DFT results

ordered MoS0.25Se1.75 (No. 8) / DFT (LDA) (remark: doubtful) / average electron effective mass: 0.53 m₀
hcp Y (P63/mmc), at 8 GPa / DFT-PBE / volumetric change: -14.71 %
hexagonal LiZnSb (P63mc), at 3 GPa / DFT (r2SCAN) / volumetric change: -4.910 %
Ge2Si (Imm2) / Tersoff (force field) / mean atomic volume: 21.7 Å³/atom
ScBN2 (No. 187) / DFT (LDA) / density of states within about 0.2 eV of the Fermi energy: 0.425 states/eV per atom / average vF: 1.832 10⁵ m/s
GaAlB2N4 (Cm), -2.4% biaxial strain in the (001) plane / DFT-PBEsol / harmonic mean of the directional hole effective masses: 0.715 m₀ / E_strain: 16.71 meV per atom / average in-plane stress (tensile positive): -13.77 GPa
TiCoSi (No. 189), +0.75% uniaxial deformation along [0001] / PET-OMat-S (machine-learned potential) / mean atomic volume: 13.0 Å³/atom
Al2B2N3As (No. 38) / MACE-MPA-0 (machine-learned potential) (remark: without LO-TO splitting) / highest optical phonon frequency at Γ: 1106 cm^-1
ordered CdS0.5Se0.25Te0.25 (No. 6) / Stillinger-Weber (force field) / shear modulus (VRH average): 31.18 GPa / Young's modulus (Voigt–Reuss–Hill average): 78.38 GPa / polycrystalline Poisson's ratio ν (Hill average): 0.257 / longitudinal wave velocity of the polycrystalline aggregate: 4.198 km s⁻¹ / S-wave velocity of the polycrystalline material: 2.401 km s⁻¹ / Debye characteristic temperature from elastic data: 262.7 K
CrTiNbN3 (No. 156) / PET-OMat-S (machine-learned potential) / bulk modulus B0: 262 GPa
TiTaSi4 (No. 22), -2.4% uniaxial deformation along [100] / DFT-PBE / lattice parameter along the a axis: 4.702 Å / length of lattice vector b: 8.359 Å / unit-cell parameter c: 8.668 Å / density: 6.651 g/cm3 / mean nearest-neighbor separation: 2.544 Å / distance from tantalum to the closest atom in its first coordination shell: 2.593 Å
KAgGeF6 (No. 216), fixed KAgSiF6 cell / DFT-PBE (remark: without LO-TO splitting) / highest optical phonon frequency at Γ: 583 cm^-1
TiSiO4 (No. 5), 12 GPa / rigid-ion Morse (force field) / mean atomic volume: 12.9 Å³/atom
ZrSnS4, two-dimensional crystal, uniaxial ΔL/L0 = +2.4% along the in-plane direction orthogonal to a shortest lattice vector / PET-MAD-S 1.6 (machine-learned potential) / lowest zone-center optical phonon frequency (negative if imaginary): 55.69 cm^-1
GeSc2Se2Te2 (No. 1) / DFT-PBE (remark: doubtful: it includes the strain energy of another functional's geometry) / energy relative to the Imm2 ordering: 28.91 meV per atom
PbZn5S6 (No. 156) / revPBE / formation energy per atom: -0.65 eV atom⁻¹
ordered ZnTe0.25Se0.75 (No. 215), 2 GPa / r2SCAN+D3(BJ) / harmonic mean of the directional hole effective masses: 0.266 m₀
ordered Hf0.5Zr0.5O2 (No. 59), (001)-plane biaxial strain: +1.5%, cell clamped out of plane / DFT (r2SCAN) (remark: doubtful) / harmonic mean of the directional hole effective masses: 1.449 m₀
ordered In0.5Al0.5As (No. 31) / SCAN / average electron effective mass: 0.08 m₀
ScInN2 (P3m1), -3% biaxial strain in the (0001) plane, other dimensions held / DFT-PBEsol / mean nearest-neighbor separation: 2.069 Å / distance from nitrogen to the closest atom in its first coordination shell: 2.056 Å / longest N bond length in the first coordination shell: 2.136 Å
double perovskite MgPb2TeO6 (No. 225), ε_biax = -0.75% in the (001) plane / DFT-PBEsol / mean atomic volume: 12.6 Å³/atom [experimental value: unstrained MgPb2TeO6 (Fm-3m): volume = 12.72 Å³/atom (diffraction)]
MoSeTe (No. 187), (0001)-plane biaxial strain: -4.5%, cell clamped out of plane / GW (G0W0@PBE) / calculated bandgap: 0.69 eV
ordered ZnS0.5Se0.5 (No. 160) / DFT-PBEsol / mean atomic volume: 20.8 Å³/atom
Al4SbPS3 (No. 187) / r2SCAN+D4 / mean atomic volume: 20.5 Å³/atom
Cd3MgS2Se2 (Cmm2) / DFT-PBEsol (remark: doubtful) / total (electronic + ionic) dielectric constant: 9.4
NiTi2 (Fm-3m) / DFT-PBEsol / lowest zone-center optical phonon frequency (negative if imaginary): 228.2 cm^-1
TiCrCo2Sb2 (No. 160), +1% uniaxial deformation along [11-20] / DFT-PBEsol / density of states within about 0.2 eV of the Fermi energy: 0.561 states/eV per atom / spin polarization P close to the Fermi level: 99.94 % / largest local magnetic moment (spin contribution): 2.442 Bohr magnetons / E_strain: 0.848 meV per atom / uniaxial stress (tension positive): 1.732 GPa
ordered AlP0.5As0.5 (No. 115) / DFT-PBEsol / Debye characteristic temperature from elastic data: 442.1 K
MoNiSi (No. 216) / DFT-PBE / density of states within about 0.2 eV of the Fermi energy: 0.947 states/eV per atom / average vF: 1.996 10⁵ m/s / spin polarization P close to the Fermi level: 23.61 % / largest local magnetic moment (spin contribution): 1.010 Bohr magnetons
ordered In0.5Ga0.5As0.5Sb0.5 (No. 8), ε_biax = +3% in the (010) plane / DFT-PBE / lattice parameter along the a axis: 16.79 Å / length of lattice vector b: 4.295 Å / unit-cell parameter c: 10.77 Å / density: 5.084 g/cm3 / mean nearest-neighbor separation: 2.653 Å / distance from antimony to the closest atom in its first coordination shell: 2.699 Å
PbZnNCl (P3m1), +3% biaxial strain in the (0001) plane, other dimensions held / DFT (LDA) / harmonic mean of the directional hole effective masses: 1.302 m₀
Y5Sb3 (No. 193), +1% uniaxial deformation along [1-100] / DFT-PBEsol / density of states within about 0.4 eV of the Fermi energy: 0.767 states/eV per atom / E_strain: 0.914 meV per atom / uniaxial stress (tension positive): 1.102 GPa